[r2SCAN meta-GGA] rhombohedral indium sulfide (In₄S₃) (#166) (remark: doubtful): mean density of states in a window of roughly ±0.2 eV centred on E_F = 0.358 states/eV per atom
[HSE06 hybrid DFT] hexagonal Ti-In compound Ti₂In (#194): bulk modulus = 119 GPa
[r2SCAN meta-GGA] trigonal AlGa₂BSb₄ (#156), +2% biaxial strain in the (0001) plane, other dimensions held (remark: without LO-TO splitting): top zone-centre optical mode = 515 cm⁻¹
[DFT (PBEsol)] rhombohedral titanium vanadium carbide (Ti₃VC₂) (#166), on the lattice of Ti3TaC2: phonon-limited basal-plane resistivity at 300 K = 48.43 μΩ·cm, phonon-limited resistivity along the c axis at 300 K = 54.21 μΩ·cm, electron-phonon coupling constant λ = 0.441, electronic MFP λ_e (T = 300 K) = 3.112 nm
[HSEsol] tetragonal Fe-Co-Al compound FeCo₃Al₂ (#123): mean density of states in a window of roughly ±0.4 eV centred on E_F = 0.167 states/eV per atom, spin polarization around the Fermi energy = 27.72 %, largest atomic spin magnetic moment = 3.257 Bohr magnetons
[PET-MAD-S 1.6 (machine-learned potential)] Cu2CdPbS2Se2 (C2), +2.4% shear strain between [010] and [100]: frequency of the lowest Γ-point optical mode (negative values denote imaginary frequencies) = 53.06 cm⁻¹
[DFT-LDA] hexagonal Nb₃Ta₂CN₄ (#187) (remark: doubtful: it includes the strain energy of another functional's geometry): ΔE_f = -1.3 eV per atom
[r2SCAN meta-GGA] FeNi2Te4 (C2/m), +3% biaxial strain in the (001) plane, other dimensions held: frequency of the lowest Γ-point optical mode (negative values denote imaginary frequencies) = 60.46 cm⁻¹
[MACE-MPA-0 (machine-learned potential)] tetragonal cerium silver oxide (CeAgO) (#129): modulus of rigidity (Hill average) = 30.72 GPa, Young's modulus (Voigt–Reuss–Hill average) = 79.33 GPa, second-order elastic constant C11 = 103.8 GPa, second-order elastic constant C12 = 46.43 GPa, second-order elastic constant C13 = 42.74 GPa, second-order elastic constant C33 = 98.85 GPa
[DFT (PBEsol)] delafossite PdCoO2 (R-3m), at 7.5 GPa (remark: doubtful: two programs disagree under PBEsol): Drude plasma energy ħω_p along the c axis = 0.288 eV, out-of-plane (c-axis) ρλ product = 3041 10⁻¹⁶ Ω m² [expt.: PdCoO2 (R-3m): plasma energy 0.285 eV (along c, at room temperature, from a fit to reflectance spectra, on a single crystal)]
[MACE-MPA-0 (machine-learned potential)] hexagonal Sc₂GeN (#194): ΔE_f = -1.3 eV per atom
[MACE-MPA-0 (machine-learned potential)] orthorhombic Zr-Co-Zn compound ZrCoZn (#63), -0.8% uniaxial strain along [001]: volume per atom = 15 Å³ per atom
[r2SCAN0+SOC] orthorhombic cadmium mercury zinc sulfide (Cd₂HgZnS₄) (#25): computed band gap E_g = 2.7 eV
[HISS] orthorhombic GeSi₅C₂ (#25), +1.2% uniaxial strain along [100]: ΔE vs. the undeformed cell = 1.704 meV per atom, uniaxial normal stress (compression negative) = 3.095 GPa
[DFT (PBEsol)] ZrNi2P2 (I4/mmm), +1% biaxial strain in the (100) plane (remark: without LO-TO splitting): top zone-centre optical mode = 420 cm⁻¹
[MACE-MPA-0 (machine-learned potential)] tetragonal Cd-Ir-Au compound Cd₃IrAu₂ (#123) (remark: doubtful: it relaxed to a cell whose proportions differ from the given one's by over 8%; without LO-TO splitting): top zone-centre optical mode = 149 cm⁻¹